Computed values

Task: estimate the DFT-PBE result for GaN₃ScY (P3m1, No. 156) ((0001) plane strained biaxially by +1.5%).
Answer: electron band mass 0.39 mₑ

Task: estimate the DFT-PBE result for CuFe₂S₄Sc (P4/mmm, No. 123) (cell parameters taken from ScCuMn₂S₄).
Answer: computed Eg 0.00 eV

Q: What does MACE-MPA-0 (machine-learned potential) give for zinc-blende TeZn (uniaxially strained by +3% along [110])?
A: The average volume per atom is 30.2 Å³/atom.
Experimentally, unstrained TeZn (F-43m) has a volume of 28.22 Å³/atom (diffraction).

Task: estimate the DFT-PBEsol result for S₂Sb₂Te (I4₁md, No. 109).
Answer: electron band mass 0.56 mₑ

Task: estimate the MACE-MPA-0 (machine-learned potential) result for Hg3ZnS2Se2 (P3m1).
Answer: formation energy per atom -0.28 eV/atom

Task: estimate the r2SCAN+rVV10 result for GeO₂Sn (P4/nmm, No. 129) ((001) plane strained biaxially by +0.8%).
Answer: electron band mass 0.27 mₑ

Task: estimate the DFT (r2SCAN) result for MoO₉W₂ (Cmmm, No. 65) (remark: doubtful: it includes the strain energy of another functional's geometry).
Answer: formation energy per atom -2.18 eV/atom

Task: estimate the DFT (LDA) result for HfIrO₈Ru₂ (Pmmm, No. 47) ((100) plane strained biaxially by +4.5%).
Answer: electronic density of states near the Fermi level (within about 0.4 eV) 0.666 states/eV per atom

Task: estimate the DFT-PBEsol result for Hg3Zn3S5Se (P3m1) (+2% biaxial strain in the (0001) plane, other dimensions held).
Answer: energy relative to the unstrained structure 7.177 meV per atom and average of the two in-plane principal stresses (tension taken as positive) 2.472 GPa

Q: What does PET-OMat-S (machine-learned potential) give for AlCoNbNi (P4mm, No. 99)?
A: The C44 is 113.5 GPa, the polycrystalline Poisson's ratio ν (Hill average) is 0.299, the longitudinal acoustic velocity (polycrystalline average) is 6.194 km/s, the transverse elastic wave velocity in the polycrystal is 3.319 km/s and the θD from the mean sound velocity is 468.8 K.

Q: What does SCAN give for Cd₃NZn (Pm3̄m, No. 221)?
A: The electronic density of states near the Fermi level (within about 0.2 eV) is 0.399 states/eV per atom.

Task: estimate the PBEsol+U result for Cr₂O₄Zn (Fd3̄m, No. 227) (spin polarisation off) (remark: doubtful: it includes the strain energy of another functional's geometry).
Answer: energy relative to the FM-initialized state 3023 meV per Cr atom